Crystal & Symmetry & System & Theory & Result & experiment \\
\hline
CrB-type YSi & Cmcm & dilute Nb impurity & r2SCAN & niobium heat of solution -0.12 eV; ΔH$_{sol}$(Nb) at saturation 1.15 eV; ΔV per Nb atom -15.7 Å3; E$_{bind}$(Nb–vac) 0.17 eV & - \\
CsCl-type YCu & - & - & r²SCAN+rVV10 & magnetic moment 0.00 μB/atom & - \\
KDyZnSe$_3$ & Cmcm & - & r²SCAN+rVV10 & cell volume per atom 26.7 Å³ per atom & - \\
MgSO$_3$ & R$\bar{3}$ & - & a hybrid's calculation of manganese's light (HSE06 ΔSCF on r²SCAN+U's structure, scaled to measurement) & Mn²⁺ emission energy 1.905 eV & - \\
Ba$_4$Sn$_{11}$OsO$_{16}$ & P1 & (01$\bar{1}$)-oriented surface & r2SCAN & specific surface energy 0.34 J/m2 & - \\
2H-NbS$_2$ & - & - & r²SCAN+rVV10 & magnetic moment 0.00 μB/atom & - \\
BaZnAsF & P4/nmm & (114)-oriented surface & r²SCAN+rVV10 & specific surface energy 0.79 J/m2 & - \\
ordered BeSn$_{0.5}$Ge$_{0.5}$P$_2$ & I$\bar{4}$ & - & r²SCAN+rVV10 & cell volume per atom 18.6 Å³ per atom & - \\
BaPt$_2$Al & Pmmn & - & r2SCAN & magnetic moment 0.00 μB/atom & - \\
Cr$_8$O$_{21}$ & P$\bar{1}$ & - & r2SCAN & largest atomic magnetic moment 2.17 Bohr magnetons; magnetic polarization J 0.00 T; energy by which FM order is favored over the best competing order -27 meV per magnetic atom & - \\
InNbO$_4$ & P2/c & - & r²SCAN+rVV10 & cell volume per atom 12.0 Å³ per atom & volume = 11.96 Å³/atom (diffraction) \\
MnCo$_5$Ga$_6$ & Immm & (112)-oriented surface & r2SCAN & specific surface energy 1.62 J/m2 & - \\